crystal; symmetry; system; experiment; functional; remark; result
Cd₂Mg₆S₅Te₃; P3m1; -0.5% biaxial strain parallel to (0001); -; r2SCAN+rVV10; -; calculated band gap 0.92 eV
AgCo₂Sn₄; R-3m; -; -; PET-OMat-S (machine-learned potential); -; atomic volume 20.2 Å^3/atom
Ba₃CaIr₂O₈; P-3m1; -; -; r2SCAN; -; net spin moment 0.14 μB/atom
GaGeS3; P-31m; -; -; PET-OMAD-S+D3(BJ) (machine-learned potential); -; atomic volume 19.2 Å^3/atom
V₈Au; I4/mmm; -; -; PBEsol; -; atomic volume 13.4 Å^3/atom
SrNbPSe₂; P4/mmm; -; -; HSE06; doubtful: it includes the strain energy of another functional's geometry; formation enthalpy -0.93 eV atom⁻¹
MgPb₃S₂Se₂; R-3m; -; -; SevenNet-l3i5 (machine-learned potential); -; atomic volume 26.1 Å^3/atom
MgScTa; I4mm; -; -; PBEsol; without LO-TO splitting; highest Γ-point phonon frequency 248 1/cm
HgPb₄SSe₄; I4/m; -; -; r2SCAN; -; calculated band gap 0.28 eV
AuSb3O6; P2/m; on the lattice of AuBi3O6; -; SevenNet-l3i5+D3(BJ) (machine-learned potential); -; "GH 22.90 GPa; isotropic Young's modulus in the Voigt–Reuss–Hill (VRH) scheme 60.81 GPa; polycrystalline Poisson's ratio ν (Hill average) 0.328; longitudinal acoustic velocity (polycrystalline average) 3.541 km s⁻¹; polycrystalline shear wave velocity 1.792 km s⁻¹; θD from the mean sound velocity 240.8 K"
Pb₇Bi₃O₂; I4/mmm; -; -; PBEsol; -; "c11 89.89 GPa; c12 30.96 GPa; c13 34.31 GPa; c33 95.36 GPa; c44 -4.12 GPa"
perovskite TlMnF₃; -; ε = +2% along [001], all other strain components zero; -; PBEsol; doubtful; hole eff. mass (directional harmonic avg.) 2.895 m_e
K₂TlNbO₄; I-42m; -; -; SevenNet-l3i5 (machine-learned potential); without LO-TO splitting; highest Γ-point phonon frequency 782 1/cm
Ba₂Li₆In; P-3m1; uniaxial strain ∥ [0001]: -1.5%; -; PET-OMat-S (machine-learned potential); -; atomic volume 28.6 Å^3/atom
hexagonal CaH₂; -; input structure: Cmcm, No. 63; CaH2 (Pnma): formation enthalpy -186.2 kJ/mol (298 K); OFR2; -; formation enthalpy -0.58 eV atom⁻¹
Ca₂LiAuIn₄; Amm2; -; -; PET-OMat-S (machine-learned potential); -; formation enthalpy -0.45 eV atom⁻¹
W2CrMn; Fm-3m; -; -; rev-vdW-DF2; -; atomic volume 13.4 Å^3/atom
Lu2S3; R-3m; +2% biaxial strain in the (0001) plane, other dimensions held; -; r2SCAN+D3(BJ); -; calculated minimum vertical band gap 3.011 eV
Li₃POSe₃; Cm; -; -; r2SCANh; -; calculated minimum vertical band gap 3.531 eV
CF₅NS₂; P-1; external pressure of 3 GPa; CF5NS2 (P-1) at ambient pressure: volume 15.72 Å³/atom (diffraction); HSE06+D3; -; atomic volume 12.9 Å^3/atom
Mo₄CuGeC₂; P-6m2; -; -; HSE06; -; calculated band gap 0.00 eV
Na₃MoO₄; I-42m; -; -; PBEsol; -; net spin moment 0.12 μB/atom
CaC4O4; I41/amd; +1.6% uniaxial strain along [100], other dimensions held; -; TM; -; CBM effective mass 2.23 m_e
SnCl3Br; Pmn21; -; -; HSE06+D3(BJ); -; calculated band gap 4.20 eV